{"formula": "Zr2GeSiO8", "sg": "I-4, tetragonal", "case": "-3.6% uniaxial strain along [001]", "xc": "rigid-ion Morse (force field)", "cell volume per atom [A^3/atom]": 10.0}
{"formula": "ordered Cd0.2Zn0.8S", "sg": "P3m1, trigonal", "case": "-2% biaxial strain in the (0001) plane", "xc": "r2SCAN meta-GGA", "cell volume per atom [A^3/atom]": 20.1}
{"formula": "HfNiSi", "sg": "F-43m", "case": "+1.5% biaxial strain in the (001) plane", "xc": "SevenNet-0 (machine-learned potential)", "cell volume per atom [A^3/atom]": 16.6}
{"formula": "hcp Os", "case": "at 5 GPa", "expt.": "Os (P63/mmc) at ambient pressure: volume = 13.99 Å³/atom (diffraction)", "xc": "LAK", "cell volume per atom [A^3/atom]": 14.1}
{"formula": "SiO2", "sg": "Pna21, orthorhombic", "case": "+1.2% uniaxial strain along [010]", "expt.": "unstrained SiO2 (P3121): volume = 12.56 Å³/atom (diffraction)", "xc": "Vashishta (force field)", "cell volume per atom [A^3/atom]": 14.2}
{"formula": "B1 PbSe", "case": "+1% biaxial strain in the (001) plane", "expt.": "unstrained PbSe (Fm-3m): volume = 28.67 Å³/atom (298 K, diffraction)", "xc": "r2SCAN meta-GGA", "cell volume per atom [A^3/atom]": 29.9}
{"formula": "rhombohedral BaTiO3", "case": "-1% uniaxial strain along [0001]", "expt.": "unstrained BaTiO3 (R3m): volume = 12.84 Å³/atom (diffraction)", "xc": "PET-OMat-S (machine-learned potential)", "cell volume per atom [A^3/atom]": 13.5}
{"formula": "A15 Nb3Au", "expt.": "volume = 17.56 Å³/atom (diffraction)", "xc": "DFT (PBEsol)", "cell volume per atom [A^3/atom]": 17.3}
{"formula": "zinc-blende GaSb", "case": "-1.5% uniaxial strain along [111]", "xc": "DFT (PBEsol)", "cell volume per atom [A^3/atom]": 28.3}
{"formula": "ordered MgS0.5Te0.5", "sg": "P4/mmm, tetragonal", "xc": "PET-OMAD-S (machine-learned potential)", "cell volume per atom [A^3/atom]": 21.8}
{"formula": "Ga6PAs2Sb3", "sg": "Pm, monoclinic", "case": "+1.5% uniaxial strain along [001]", "xc": "PET-MAD-S 1.6 (machine-learned potential)", "cell volume per atom [A^3/atom]": 25.4}
{"formula": "SrPbNd4O8", "sg": "Amm2, orthorhombic", "xc": "PET-OMat-S (machine-learned potential)", "cell volume per atom [A^3/atom]": 17.1}
{"formula": "ordered Hf0.5Zr0.5Se2", "sg": "P-3m1, trigonal", "case": "+1.5% biaxial strain in the (0001) plane", "xc": "PET-OMat-S+D3(BJ) (machine-learned potential)", "cell volume per atom [A^3/atom]": 24.9}
{"formula": "In2O3", "sg": "P3121, trigonal", "expt.": "In2O3 (R-3c): volume = 12.61 Å³/atom (diffraction)", "xc": "vdW-DF-C09", "cell volume per atom [A^3/atom]": 12.5}
{"formula": "ordered Cd0.5Hg0.5S", "sg": "P-4m2, tetragonal", "xc": "PBE+D3", "cell volume per atom [A^3/atom]": 25.1}
{"formula": "Nb6As5P", "sg": "C2, monoclinic", "case": "+3% biaxial strain in the (001) plane", "xc": "DFT (PBEsol)", "cell volume per atom [A^3/atom]": 17.7}
{"formula": "MnRhSi", "sg": "Pnma, orthorhombic", "xc": "DFT (PBE)", "cell volume per atom [A^3/atom]": 13.8}
{"formula": "ScIn2AlO6", "sg": "R3", "xc": "MACE-MPA-0 (machine-learned potential)", "cell volume per atom [A^3/atom]": 11.7}
{"formula": "GaN", "sg": "P-6m2, hexagonal", "expt.": "GaN (P63mc): volume = 11.52 Å³/atom (diffraction)", "xc": "DFT-LDA", "cell volume per atom [A^3/atom]": 13.0}
{"formula": "ZnSiO3", "sg": "C2/m, monoclinic", "case": "+2% uniaxial strain along [010]", "expt.": "unstrained ZnSiO3 (C2/c): volume = 11.05 Å³/atom (diffraction)", "xc": "MACE-MPA-0 (machine-learned potential)", "cell volume per atom [A^3/atom]": 10.0}
{"formula": "Sr3Ir2O7", "sg": "Ccce", "case": "-2% uniaxial strain along [100]", "xc": "DFT (PBEsol)", "cell volume per atom [A^3/atom]": 12.9}
{"formula": "In2Ag3Sn2", "sg": "C2/m, monoclinic", "xc": "PBE+SOC", "cell volume per atom [A^3/atom]": 23.0}
{"formula": "TaNbCo4", "sg": "R-3m", "case": "spins ferromagnetic", "xc": "DFT (PBEsol)", "cell volume per atom [A^3/atom]": 12.3}
{"formula": "KO3Br", "sg": "R3m, rhombohedral", "expt.": "volume = 16.95 Å³/atom (diffraction)", "xc": "PET-OMAD-S (machine-learned potential)", "cell volume per atom [A^3/atom]": 16.8}